1. AlAuNi₂Sb₂ (R3m), Sn-for-Sb substitution (4-fold site), on 1 of 8 sublattice sites: PBEsol substitutional energy -0.05 eV
2. Al₃Ga₂InN₆ (Cm), neutral missing Al atom (site 2 of 3), 24-atom supercell, elemental reference states: PBE defect formation enthalpy ΔH_f 8.78 eV
3. zirconium titanate (010) surface (P2₁/m), 5.8 Å thick film: r²SCAN valence band maximum below the vacuum level 7.81 eV
4. silver subfluoride (Ag2F) (P-3m1), (11-20) surface, 7.4 Å film: r²SCAN DOS near E_F (about ±0.2 eV) 0.135 states/eV per atom
5. Al₃AsN₂ (Cmc2₁): MACE-MPA-0 (machine-learned potential) ΔH_f -0.96 eV atom⁻¹
6. mercury telluride (101̄0) surface (P3₂21), 17.8 Å thick film: PBE valence band maximum below the vacuum level 5.00 eV [measured: HgTe (F-43m): ionisation energy = 5.5 eV (photoelectric threshold)]
7. Sn₂CoMn (110) surface (Fm3̄m), 4.4 Å thick film: PBEsol (remark: not the ground state) DOS near E_F (about ±0.2 eV) 0.884 states/eV per atom, spin polarisation near the Fermi level -33.79 %, maximum local spin moment 3.452 μ_B
8. cesium iodide, (001) slab, thickness ≈ 8 Å, K substituted for the outermost Cs: PBEsol valence band maximum below the vacuum level 5.72 eV
9. SiGe (P6̄m2): PBE calculated direct gap E_g,dir 0.519 eV
10. silver (R3̄m): EAM (force field) average volume per atom 17.1 Å³ per atom [measured: Ag (Fm-3m): volume = 16.87 Å³/atom (diffraction)]
11. Hf2MoWO10 (Cm): PBE (remark: doubtful: it includes the strain energy of another functional's geometry) ΔH_f -2.58 eV atom⁻¹
12. palladium(II) selenide (P4₂/m), Bi-for-Pd substitution (site 2 of 3), on 1 of 16 sublattice sites: PBE (remark: doubtful: the average over energy may be far from the value at the Fermi level itself, and can even change the other way) DOS near E_F (about ±0.4 eV) 0.263 states/eV per atom
13. MoWO₆ (Amm2), 2D slab, 1L nanosheet: rev-vdW-DF2 cleavage energy 0.29 J/m2
14. TaTiSi₄ (F222), In-for-Si substitution (10-fold site), on 1 of 24 sublattice sites: r2SCAN+SOC (remark: doubtful: it includes the strain energy of another functional's geometry) substitutional energy 1.64 eV
15. In₂Sc₃N₅ (110) surface (I4/mmm), 6.8 Å thick film: LDA valence band maximum below the vacuum level 4.46 eV
16. TiWSe₂Te₂ (P6̄m2), neutral interstitial F atom, 24-atom supercell, elemental reference states: rev-vdW-DF2 defect formation enthalpy ΔH_f -1.61 eV